First-principles data

Compound; Symmetry; Case; Method; Remark; Result; experimental value
SiSn; P3m1; -; GW (G0W0 from HSE06); -; calculated smallest direct gap 0.950 eV; -
HfCa3Sr3O8; C2/m, No. 12; uniaxial strain ∥ [001]: +1%; hybrid DFT (HSE06); -; "calculated smallest direct gap 5.477 eV; energy relative to the unstrained cell 0.672 meV/atom; uniaxial stress, positive in tension 1.498 GPa"; -
Zn3Pb2MgTe6; P3m1, No. 156; at the lattice parameters of MgHg2Zn3Te6; GW (G0W0 from r²SCAN); -; calculated smallest direct gap 1.480 eV; -
SnTi2Hf2S10; C2/m, No. 12; (100) biaxial strain, ε = +1.6%; vdW-DF-cx; -; calculated smallest direct gap 0.660 eV; -
WCl3Br; C2/m, No. 12; external pressure of 1 GPa; HSE06+D3; -; calculated smallest direct gap 1.337 eV; -
C3HClTe3; P21/c; at 6 GPa; r²SCAN+D3(BJ); -; calculated smallest direct gap 0.928 eV; -
Bi2SrS6; P-31m, No. 162; -; MN12-SX; -; calculated smallest direct gap 0.815 eV; -
Ga2Al2In3Sb2As5; Cm, No. 8; -; hybrid DFT (HSE06); -; calculated smallest direct gap 0.677 eV; -
C14H16N2S6; P-1, No. 2; external pressure of 4 GPa; HSE06+D3(BJ); -; calculated smallest direct gap 1.853 eV; -
LiNbCoAl; F-43m; -; DFT (PBEsol); -; calculated smallest direct gap 1.060 eV; -
NiPtTi2Si2; R3m, No. 160; -; DFT (PBEsol); -; calculated smallest direct gap 1.250 eV; -
AgLi3Sr4Te4F4; I-42m, No. 121; -; CAM-B3LYP; -; calculated smallest direct gap 6.156 eV; -
COTe; R3m, No. 160; -; DD-PBE0; -; calculated smallest direct gap 5.571 eV; -
Ba3SiI2; Immm, No. 71; -; hybrid DFT (HSE06); doubtful; calculated smallest direct gap 0.281 eV; -
NaYCl2Br2; R3m; -; DFT-LDA; -; calculated smallest direct gap 3.624 eV; -
SnC; P63mc, No. 186; -; DFT (r2SCAN); -; calculated smallest direct gap 1.073 eV; -
InB3N2P2; Pmm2, No. 25; (010) biaxial strain, ε∥ = +3%, ε⊥ = 0; GW (G0W0 from HSE06); -; "calculated smallest direct gap 0.925 eV; median energy of the optical transitions 2.913 eV"; -
GaCuSr2O3S; P4/nmm, No. 129; applied [001]–[110] shear of +5.4%; WC; -; calculated smallest direct gap 0.611 eV; unstrained GaCuSr2O3S (P4/nmm): band gap = 2.43 eV (powder, diffuse reflectance)
Ta2BaS6; C2/m, No. 12; (100) biaxial strain, ε∥ = +2%, ε⊥ = 0; mTASK; -; calculated smallest direct gap 2.098 eV; -
InB3N4; Amm2, No. 38; -; DFT-LDA; -; calculated smallest direct gap 0.828 eV; -
PNO2F6; C2/m; at 2 GPa; HSE06+D3; -; "calculated smallest direct gap 5.950 eV; hole mass (harmonic mean over directions) 8.886 m_e"; -
CdO; R3m, No. 160; -; DFT (r2SCAN); doubtful: the gap is so narrow that the bands may be crossed or inverted; calculated smallest direct gap 0.108 eV; CdO (Fm-3m): smallest direct gap = 2.3 eV (approximate)
C4H10; P21/c; -; HSE06+D3; -; calculated smallest direct gap 8.526 eV; -
ZrPbO3; P21/m, No. 11; uniaxial strain ∥ [010]: +2.4%; mBJ; -; calculated smallest direct gap 4.111 eV; -